Simulation summary

La₂NiY in P4mm, (1 1 0)-oriented surface, 4.9 Å film; DFT-PBEsol; specific surface energy 0.8 J m-2
IrPtSi₂Y in P4/nmm, (1 0 0)-oriented surface, 8.2 Å film; r2SCAN+D3(BJ)-ATM; average DOS within approximately ±0.2 eV of the Fermi level 0.497 states/eV per atom
TiSi3C4 in P3m1, Ta substituting for Ti (site 2 of 2), 12.5% Ta; r2SCAN+D3(BJ); total spin magnetic moment of the cell 1 μ_B; largest on-site spin moment 0.111 μ_B
GeNi₂PdPtSi₃ in Pm; DFT (LDA) (remark: doubtful: it includes the strain energy of another functional's geometry); mixing enthalpy with respect to Pm PtPdNi₂Ge₄ and Pm PtPdNi₂Si₄ 0.822 meV atom⁻¹
Au₈Cu₇Mo in Fmmm, close pair; DFT-r2SCAN; average DOS within approximately ±0.4 eV of the Fermi level 0.368 states/eV per atom
orthorhombic lanthanum gallate, Ga-site Al, 1 in 8; RS-DDH; calculated widest gap in the density of states around EF 6.010 eV; calculated E_LUMO − E_HOMO 6.010 eV [lab value: undoped LaGaO3 (Pnma): band gap 4.4 eV]
Au₃BiIn₃Sb₂ in P3m1, (112̄0)-oriented surface, 6.9 Å film; DFT-PBEsol (remark: doubtful); average DOS within approximately ±0.2 eV of the Fermi level 0.255 states/eV per atom
calcium hydride (CaH₂) in Fm3̄m; HSE06+BSE; median photon energy of the optical transitions 4.405 eV
GeSbTe3, P substituting for Sb in a sheet, 1 in 8; v2-sregTM; average DOS within approximately ±0.4 eV of the Fermi level 0.485 states/eV per atom
InNi₃ in P6₃/mmc, In-site As, 1 in 6; DFT-HSE06; spin polarization near the Fermi level -27.95 %; largest on-site spin moment 0.629 μ_B
AsSe₂ in C2/m, ultrathin sheet, 2 layers; r2SCAN+D3(BJ); valence band maximum below the vacuum level 5.2 eV
LaPdIn2, (001) film, about 11 Å thick, with Zn for the outermost In; HISS; calculated band gap Eg 0.0 eV
Br₆HfLi₂ in P3̄1m, neutral F interstitial defect, 27-atom cell, from the pure elements; r2SCAN+D3(BJ) (remark: doubtful: it includes the strain energy of another functional's geometry); E_f -1.3 eV
HfPtTe₈Zr₂ in P3m1; r2SCAN+D3(BJ)+SOC; average DOS within approximately ±0.4 eV of the Fermi level 0.270 states/eV per atom
In₂P₂Ra in P6₃/mmc, neutral interstitial In, 30-atom cell; HSEsol (remark: doubtful); total spin magnetic moment of the cell 0.500 μ_B; largest on-site spin moment 0.016 μ_B
Co₄Hf₂Si₄Zr in Immm, neutral Si antisite on the Co site, 33-atom cell; DFT-PBEsol; average DOS within approximately ±0.4 eV of the Fermi level 0.556 states/eV per atom